* TaWSe3Te in Imm2, neutral antisite selenium on the tellurium sublattice (Se_Te), 24-atom supercell, elemental reference states: r2SCAN meta-GGA (remark: doubtful: it includes the strain energy of another functional's geometry) defect formation energy -0.79 eV
* (110) InGaSb2 surface in Pmc21, 3.9 Å thin film: DFT (PBEsol) calculated smallest direct gap 1.457 eV [experimental value: bulk Ga0.5In0.5Sb (alloy, F-43m): band gap 0.43 eV]
* Sc8PdCu2 in C2/m: r2SCAN meta-GGA calculated band gap 0.00 eV
* Na2CdSiSe4 in I-42m: PET-MAD-S 1.6 (machine-learned potential) bulk modulus 30 GPa
* Mg5In in R32, (10-10) surface, 7.9 Å film: PET-OMat-S (machine-learned potential) surface energy 0.64 J/m²
* stannite-type Cu2HgGeS4, phosphorus at the germanium position (P_Ge), 1 out of 4: DFT (PBEsol) substitution energy 1.39 eV
* Lu4SO7 in Cm: r²SCAN+D4 energy of formation -2.89 eV per atom
* W2Mo4C5Si in P3m1, tin at the silicon position (Sn_Si), 1 out of 4: r2SCAN meta-GGA lattice constant a 2.928 Å, lattice constant c 18.14 Å, mean distance from the doped site to its 6 nearest neighbours 2.688 Å, change in volume per atom 1.355 %
* K2ScRuO6 in Fm-3m, lutetium at the scandium position (Lu_Sc), 1 out of 4: OFR2 (remark: doubtful: it includes the strain energy of another functional's geometry) substitution energy 0.10 eV
* GeSiCSn in I212121, phosphorus at the tin position (P_Sn), 1 out of 8: HSE06 hybrid DFT calculated widest gap near the Fermi level 0.693 eV, calculated gap between filled and empty levels 0.000 eV
* Cd4ZnS3Se2 in Cm: PET-MAD-S 1.6 (machine-learned potential) shear modulus (Hill average) 18.25 GPa, Young's modulus (Hill average) 49.49 GPa, Poisson's ratio (Hill average) 0.356, longitudinal speed of sound in a polycrystal 4.025 km/s, transverse speed of sound in a polycrystal 1.902 km/s, elastic Debye temperature 217.0 K
* Mg2Zn2SiGeO8 in Cm: rigid-ion Morse (force field) shear modulus (Hill average) 24.53 GPa, Young's modulus (Hill average) 68.72 GPa, highest zone-centre vibration of the computed cell 941.9 cm⁻¹, energy of mixing from MgZnSiO4 and MgZnGeO4 in the Cm structure 4.730 meV/atom, Poisson's ratio (Hill average) 0.401, longitudinal speed of sound in a polycrystal 5.974 km/s
* (100) Zr2ZnN surface in Cmcm, 6.5 Å thin film: HISS (remark: doubtful: the cells may differ in a second way, such as a distortion that only some of them made, so their differences needn't come from the stated change) density of states within about 0.2 eV of the Fermi level 0.553 states/eV per atom
* Y2Ir4NiGa3 in C222, gold at the iridium position (Au_Ir) (site 1 of 3), 1 out of 12: DFT (PBEsol) lattice constant a 5.649 Å, lattice constant b 5.651 Å, lattice constant c 10.76 Å, mean distance from the doped site to its 4 nearest neighbours 2.543 Å, change in volume per atom 0.715 %
* strontium orthostannate in P42/ncm, bismuth at the tin position (Bi_Sn), 1 out of 4: r2SCAN meta-GGA calculated widest gap near the Fermi level 1.326 eV, calculated gap between filled and empty levels 0.000 eV [experimental value: undoped Sr2SnO4 (Cmce): optical gap 4.6 eV (roughly, at an unstated temperature, by optical absorption)]
* Ba3Zn2Sn2Pb2 in Cm: DFT (PBEsol) density of states within about 0.4 eV of the Fermi level 0.352 states/eV per atom, energy of mixing from Ba3Zn2Sn4 and Ba3Zn2Pb4 in the C2/m structure 6.052 meV/atom
* ScIn2Al2N5 in Cm: DFT (PBEsol) energy of formation -0.87 eV per atom
* BiGaTeO6 in P312, germanium at the gallium position (Ge_Ga), 1 out of 6: r2SCAN meta-GGA lattice constant a 5.169 Å, lattice constant c 5.034 Å, mean distance from the doped site to its 6 nearest neighbours 1.905 Å, change in volume per atom 0.720 %
* 1T-NbTe2 in P-3m1, Ti substituting for Nb, 1 in 9: DFT-LDA (remark: doubtful: it includes the strain energy of another functional's geometry) substitution energy -1.01 eV
* ZrTa2MoS8 in Pmm2, neutral antisite molybdenum on the tantalum sublattice (Mo_Ta) (site 1 of 2), 24-atom supercell, elemental reference states: r2SCAN meta-GGA (remark: doubtful: it includes the strain energy of another functional's geometry) defect formation energy 0.94 eV
* PdAuIn2 in P4/mmm, Mn substituting for Pd, 1 in 8: MACE-MPA-0 (machine-learned potential) substitution energy 1.51 eV
* YZrCo2 in P4/mmm, hafnium at the zirconium position (Hf_Zr), 1 out of 8: r2SCAN meta-GGA lattice constant a 3.273 Å, lattice constant c 6.647 Å, mean distance from the doped site to its 8 nearest neighbours 2.733 Å, change in volume per atom -0.298 %
* Y4Ag3Zn in P4/mmm: r2SCAN meta-GGA density of states within about 0.2 eV of the Fermi level 0.625 states/eV per atom
* ZrNbMn4 in P-3m1: HISS net moment 1.78 μB per atom
* NbIr2Rh in P4/mmm, neutral antisite rhodium on the iridium sublattice (Rh_Ir), 32-atom supercell: r2SCAN meta-GGA density of states within about 0.4 eV of the Fermi level 0.439 states/eV per atom
* (110) Fr2ScInCl6 surface in Fm-3m, 11.6 Å thin film: HSE06 hybrid DFT electron affinity 2.76 eV
* Y2Ru3CoSi4 in P-4m2, neutral Co-on-Ru antisite (site 3 of 3), 30-atom cell: BEEF-vdW density of states within about 0.4 eV of the Fermi level 0.469 states/eV per atom
* TaPt2S3Se3 in P3m1, neutral platinum monovacancy (V_Pt) (site 2 of 2), 36-atom supercell: HSE06+D3(BJ) density of states within about 0.4 eV of the Fermi level 0.186 states/eV per atom
* Rh5GaS8 in F222: rMS-RPBEl density of states within about 0.4 eV of the Fermi level 0.331 states/eV per atom
* calcium metavanadate in C2/m, tantalum at the calcium position (Ta_Ca), dopant: Ta, 25%: DFT (PBEsol) mean distance from the doped site to its 6 nearest neighbours 1.978 Å
* MgRh2NiC in P4/mmm, neutral Rh vacancy, 30-atom cell, from the pure elements: r2SCAN meta-GGA defect formation energy 1.49 eV
* (010) Au6Sn3Bi surface in Cmc21, 10.8 Å thin film: DFT-LDA (remark: doubtful) density of states within about 0.2 eV of the Fermi level 0.274 states/eV per atom